Simulation summary

PET-OMat-S (machine-learned potential) predicts that MoN2W in No. 164 (under uniaxial strain of +1% in the [0001] direction) has a cell volume per atom of 10.2 Å³/atom.

MACE-MPA-0 (machine-learned potential) gives cubic perovskite cadmium zirconate a cell volume per atom of 14.3 Å³/atom.

SevenNet-l3i5 (machine-learned potential) gives Ge7Sn in No. 146 a cell volume per atom of 23.2 Å³/atom.

PBE+D3 predicts that CaGeMg in No. 216 has a cell volume per atom of 25.5 Å³/atom.

MACE-MPA-0 (machine-learned potential) predicts that ErGa3 in No. 221 (at 15 gigapascals) has a cell volume per atom of 16.7 Å³/atom. Measurements on ErGa3 (Pm-3m) at ambient pressure find a volume of 18.67 Å³/atom (diffraction).

DFT (PBEsol) predicts that CoSi2VZr in No. 119 has a cell volume per atom of 14.3 Å³/atom.

SevenNet-0 (machine-learned potential) gives In2STe in No. 166 (at 1 gigapascals) a cell volume per atom of 26.8 Å³/atom.

DFT-LDA predicts that calcium fluoride in No. 225 (under biaxial strain of -0.5% in the (111) plane) has a cell volume per atom of 12.5 Å³/atom. Measurements on unstrained CaF2 (Fm-3m) find a volume of 13.58 Å³/atom (diffraction).